Calculated properties

LaNbS4 in I41/a, on the lattice of LaVS4 / PBEsol0 / calculated minimum direct band gap 2.796 eV
ordered Sr$_{0.5}$Ca$_{0.5}$CuAs in P-3m1, #164 / PET-OMAD-S (machine-learned potential) / bulk modulus B$_{0}$ 63 GPa
Ni$_{2}$S$_{3}$ in R-3m, #166, pressurized to 4.5 GPa / r2SCAN+rVV10 / electronic density of states near the Fermi level (within about 0.2 eV) 0.329 states/eV per atom
MnFe$_{5}$Co$_{6}$ in Cmmm, #65 / r2SCAN / magnetic moment per atom 2.24 μ_B/atom
Al4SnSiSe2 in I-4 / r2SCAN / volume 25.1 Å³ per atom
ordered CaSn$_{0.5}$Si$_{0.5}$P$_{2}$ in I-4, #82 / PET-OMAD-S (machine-learned potential) / C$_{11}$ 127.2 GPa / C$_{12}$ 53.31 GPa / C$_{13}$ 37.88 GPa / C$_{33}$ 33.34 GPa / C$_{44}$ 16.50 GPa
C10H8Br2Cl2N2Pd in P-1, at 2 GPa / rVV10 / softest optical mode frequency at q = 0 (negative if unstable) 46.66 cm^-1
Ta$_{4}$Co$_{3}$Ni in Amm2, #38 / HSE12s / electronic density of states near the Fermi level (within about 0.2 eV) 0.597 states/eV per atom
Ag6ZnGa in P-6m2 / PBEsol / formation energy per atom -0.04 eV/atom
chalcopyrite CdSiAs$_{2}$ / SCAN / formation energy per atom -0.17 eV/atom; vs observed: formation enthalpy = -74.5 kJ/mol
Ga$_{3}$Sb$_{4}$BN$_{8}$ in P3m1, #156 / rMS-RPBEl / electronic density of states near the Fermi level (within about 0.4 eV) 0.243 states/eV per atom
HfAu$_{5}$ in Cmmm, #65 / r2SCAN-L / electronic density of states near the Fermi level (within about 0.2 eV) 0.433 states/eV per atom
CrV$_{3}$C$_{2}$N$_{2}$ in P-6m2, #187 / MACE-MPA-0 (machine-learned potential) / C$_{44}$ 95.01 GPa / Poisson's ratio (Hill) 0.320 / longitudinal acoustic velocity (polycrystalline average) 8.617 km/s / polycrystalline transverse sound velocity 4.433 km/s / θ$_{D}$^el 709.1 K
SrRh$_{6}$Sn$_{3}$As in P-6m2, #187 / PBEsol / volume 17.4 Å³ per atom
Au$_{2}$CuSb in P4/mmm, #123 / r2SCAN / electronic density of states near the Fermi level (within about 0.2 eV) 0.284 states/eV per atom / mean Fermi velocity ⟨v$_{F}$⟩ 8.553 10⁵ m/s
ordered Sr$_{2}$AsCl$_{0.5}$Br$_{0.5}$ in P-1, #2 / PET-MAD-S 1.6+D3(BJ) (machine-learned potential) / arithmetic mean of the Voigt and Reuss shear moduli 24.15 GPa / Young's modulus E in the Hill approximation 59.01 GPa / highest Γ-point phonon frequency of the simulation cell 188.2 cm^-1 / relative energy vs. the P2/m ordering with 46% heteroatomic pairs 35.35 meV per atom / Poisson's ratio (Hill) 0.222 / longitudinal acoustic velocity (polycrystalline average) 4.041 km/s
Ti$_{6}$CrCo$_{5}$ in Cmmm, #65 / PBEsol / longitudinal acoustic velocity (polycrystalline average) 6.247 km/s / polycrystalline transverse sound velocity 3.063 km/s / θ$_{D}$^el 438.9 K
TaSi2 in Pnma / PBEsol / formation energy per atom -0.46 eV/atom; vs observed: TaSi2 (P6222): formation enthalpy = -119.3 kJ/mol, or -0.4122 eV/atom (298 K)
C$_{8}$H$_{20}$Cu$_{2}$I$_{2}$N$_{4}$S$_{4}$ in P-1, #2 / PET-OMAD-S+D3(BJ) (machine-learned potential) / volume 11.2 Å³ per atom; vs observed: volume = 12.75 Å³/atom (296 K, diffraction)
CN$_{2}$OS$_{2}$ in P2$_{1}$2$_{1}$2$_{1}$, #19 / N12-SX / onset energy of strong light absorption (abs. coeff. 10/μm) 3.508 eV / reflectance at 589 nm 12.70 % / 589 nm refractive index 2.107 / extinction coefficient at 589 nm 0.000 / 193 nm refractive index 2.257 / extinction coefficient at 193 nm 1.235
Ti$_{5}$Cu$_{6}$Al in Immm, #71 / r2SCAN+rVV10 / formation energy per atom -0.16 eV/atom
beta-oxygen (O), (0001) in-plane biaxial strain of +2% / TM / electron effective mass 3.10 m₀
C$_{17}$H$_{15}$NO$_{4}$ in P1, #1, pressurized to 4.5 GPa / HSE06+D3 / unit-cell parameter a 5.771 Å / b lattice parameter 7.204 Å / unit cell dimension c 7.394 Å / ρ$_{calc}$ 1.697 g/cc / mean nearest-neighbour (NN) spacing 1.118 Å / shortest O nearest-neighbour distance 0.973 Å; vs observed: C17H15NO4 (P1): a = 6.472, b = 7.728, c = 7.996 Å (single crystal, 293.15 K, single-crystal X-ray diffraction, on the paper's own axes)
BaPbHfNbO$_{6}$ in P4/nmm, #129 / r2SCAN / calculated band gap E$_{g}$ 0.00 eV